orthorhombic ZrTaSiGe (space group Pmm2) was studied in GGA-PBEsol, where its mass density equals 9.062 g/cm3, its nearest-neighbor distance averaged over all atoms equals 2.649 Å, its cell length a equals 3.760 Å, its b equals 7.493 Å, its lattice constant c equals 4.850 Å and its mean distance d_avg of the 10 nearest atoms from the Ta site equals 2.844 Å. L10 MnGa (space group P4/mmm) ((100)-layered antiferromagnetic order) was studied in GGA-PBEsol, where its mass density equals 8.006 g/cm3 and its nearest-neighbor distance averaged over all atoms equals 2.610 Å. CdO (space group F-43m) (+1% biaxial strain in the (110) plane) was studied in GGA-PBEsol, where its mass density equals 6.489 g/cm3, its nearest-neighbor distance averaged over all atoms equals 2.201 Å, its d_min(O–first shell) equals 2.201 Å, its longest O–X distance (X = first-shell neighbor) equals 2.203 Å and its εzz (z normal to the (110) plane) equals -1.319 %. Experimentally, unstrained CdO (Fm-3m) has a density of 8.15 g/cm³ (293 K, crystalline). rhombohedral Sn2C3 (space group R3m) was studied in r2SCAN+rVV10, where its mass density equals 6.420 g/cm3, its nearest-neighbor distance averaged over all atoms equals 1.888 Å, its cell length a equals 3.117 Å, its lattice constant c equals 50.42 Å and its average first-shell bond length around the Sn site equals 2.223 Å. wurtzite zinc sulfide (space group P63mc) was studied in GGA-PBE, where its mass density equals 4.005 g/cm3, its nearest-neighbor distance averaged over all atoms equals 2.357 Å, its cell length a equals 3.846 Å, its lattice constant c equals 6.308 Å and its mean distance d_avg of the 4 nearest atoms from the Zn site equals 2.359 Å. Measurements on it find a density of 4.09 g/cm³ (wurtzite 2H, X-ray density) and a = 3.814, c = 6.257 Å (wurtzite). Within PBE+D3(BJ), hexagonal indium nitride (space group P-6m2) (relaxed from P-6m2) is found to have a mass density of 6.756 g/cm3, a nearest-neighbor distance averaged over all atoms of 2.098 Å, a cell length a of 3.634 Å, a lattice constant c of 5.537 Å and a minimum pair distance r_min around In sites of 2.098 Å. Experimentally, InN (P63mc) has a density of 6.81 g/cm³ (298 K). Within GGA-PBEsol, rhombohedral zinc telluride (space group R3m) is found to have a mass density of 5.743 g/cm3, a nearest-neighbor distance averaged over all atoms of 2.625 Å, a cell length a of 4.285 Å, a lattice constant c of 52.64 Å and a mean distance d_avg of the 4 nearest atoms from the Te site of 2.627 Å. Experimentally, ZnTe (zincblende, F-43m) has a density of 5.636 g/cm³. rhombohedral ordered AlTe0.5Se0.5 (space group R3m) was studied in PBE+D3(BJ), where its mass density equals 3.939 g/cm3, its nearest-neighbor distance averaged over all atoms equals 2.549 Å, its cell length a equals 3.903 Å, its lattice constant c equals 24.97 Å and its mean distance d_avg of the 4 nearest atoms from the Al site equals 2.565 Å. tetragonal DyNbS4 (space group I-4m2) was studied in GGA-PBEsol, where its mass density equals 4.515 g/cm3, its nearest-neighbor distance averaged over all atoms equals 2.454 Å, its cell length a equals 5.015 Å, its lattice constant c equals 11.22 Å and its mean distance d_avg of the 6 nearest atoms from the Dy site equals 2.599 Å. Within GGA-PBEsol, AgCu2Co (space group P-6m2) is found to have a mass density of 9.662 g/cm3, a nearest-neighbor distance averaged over all atoms of 2.522 Å, a cell length a of 2.617 Å, a lattice constant c of 8.518 Å and a mean distance d_avg of the 12 nearest atoms from the Co site of 2.554 Å. antifluorite Rb2Se (space group Fm-3m) was studied in GGA-PBEsol, where its mass density equals 3.316 g/cm3, its nearest-neighbor distance averaged over all atoms equals 3.438 Å, its cell length a equals 7.940 Å and its mean distance d_avg of the 8 nearest atoms from the Se site equals 3.438 Å. When Rb2Se (Fm-3m) is measured, the density is 3.22 g/cm³ (cubic, 298 K) and a = 8.01 Å (quoted from the D'Ans-Lax handbook). Within DFT-LDA, orthorhombic Sn2GeSiS8 (space group Cmm2) is found to have a mass density of 4.051 g/cm3, a nearest-neighbor distance averaged over all atoms of 2.341 Å, a cell length a of 8.202 Å, a b of 8.239 Å, a lattice constant c of 7.214 Å and an average first-shell bond length around the S site of 2.423 Å. Within GGA-PBEsol, trigonal HfTaCN (space group P3m1) is found to have a mass density of 14.31 g/cm3, a nearest-neighbor distance averaged over all atoms of 2.217 Å, a cell length a of 3.096 Å, a lattice constant c of 5.388 Å and a mean distance d_avg of the 6 nearest atoms from the Ta site of 2.215 Å. Within GGA-PBE, tetragonal PbZrSe3 (space group P4mm) is found to have a mass density of 5.630 g/cm3, a nearest-neighbor distance averaged over all atoms of 2.651 Å, a cell length a of 5.119 Å, a lattice constant c of 6.024 Å and an average first-shell bond length around the Se site of 2.639 Å. hexagonal WNbS2Te2 (space group P-6m2) was studied in PBE+D3(BJ), where its mass density equals 7.943 g/cm3, its nearest-neighbor distance averaged over all atoms equals 2.615 Å, its cell length a equals 3.284 Å, its lattice constant c equals 13.34 Å and its mean distance d_avg of the 6 nearest atoms from the Nb site equals 2.792 Å. Within GGA-PBE, tetragonal Ca2PbSnO6 (space group P4/mmm) is found to have a mass density of 5.797 g/cm3, a nearest-neighbor distance averaged over all atoms of 2.217 Å, a cell length a of 4.155 Å, a lattice constant c of 8.331 Å and a mean distance d_avg of the 12 nearest atoms from the Ca site of 2.941 Å. Within GGA-PBEsol, D022 tantalum trialuminide is found to have a mass density of 6.950 g/cm3, a nearest-neighbor distance averaged over all atoms of 2.712 Å, a cell length a of 3.835 Å, a lattice constant c of 8.510 Å and a mean distance d_avg of the 12 nearest atoms from the Ta site of 2.813 Å. In the lab, TaAl3 (I4/mmm) shows a density of 6.74 g/cm³ (tetragonal, theoretical density) and a = 3.84, c = 8.56 Å (DO22). Within GGA-PBE, tetragonal NaLuBiI (space group P4/mmm) is found to have a mass density of 7.054 g/cm3, a nearest-neighbor distance averaged over all atoms of 3.111 Å, a cell length a of 4.399 Å, a lattice constant c of 6.493 Å and a mean distance d_avg of the 6 nearest atoms from the Lu site of 3.156 Å. Within GGA-PBE, tetragonal ordered In0.5Ga0.5S (space group P4/mmm) is found to have a mass density of 4.942 g/cm3, a nearest-neighbor distance averaged over all atoms of 2.734 Å, a cell length a of 3.909 Å, a lattice constant c of 5.467 Å and a mean distance d_avg of the 6 nearest atoms from the S site of 2.754 Å. Within r²SCAN, tetragonal perovskite strontium hafnate is found to have a mass density of 7.678 g/cm3, a nearest-neighbor distance averaged over all atoms of 2.179 Å, a cell length a of 5.733 Å, a lattice constant c of 8.267 Å and a minimum pair distance r_min around Hf sites of 2.067 Å. As measured, SrHfO3 (orthorhombic perovskite, Pnma) has a density of 7.6 g/cm³. Within GGA-PBE, orthorhombic NaLiH2S2 (space group Pccm) is found to have a mass density of 1.369 g/cm3, a nearest-neighbor distance averaged over all atoms of 1.799 Å, a cell length a of 5.503 Å, a b of 6.284 Å, a lattice constant c of 6.738 Å and a mean distance d_avg of the 8 nearest atoms from the Li site of 2.666 Å. Within DFT-LDA, CoRuPt2Ni4 (space group Pmmm) is found to have a mass density of 13.92 g/cm3, a nearest-neighbor distance averaged over all atoms of 2.516 Å, a cell length a of 3.534 Å, a b of 3.647 Å, a lattice constant c of 7.265 Å and a mean distance d_avg of the 12 nearest atoms from the Ru site of 2.566 Å. Within rev-vdW-DF2, monoclinic Cu3GeO4 (space group Cm) is found to have a mass density of 6.062 g/cm3, a nearest-neighbor distance averaged over all atoms of 1.936 Å, a cell length a of 5.399 Å, a b of 3.911 Å, a lattice constant c of 8.902 Å and an angle β between the conventional lattice vectors a and c of 107.5 deg. hexagonal Ti2SbP2 (space group P63/mmc) was studied in rev-vdW-DF2, where its mass density equals 4.734 g/cm3, its nearest-neighbor distance averaged over all atoms equals 2.496 Å, its cell length a equals 3.468 Å, its lattice constant c equals 18.82 Å and its mean distance d_avg of the 3 nearest atoms from the Ti site equals 2.395 Å.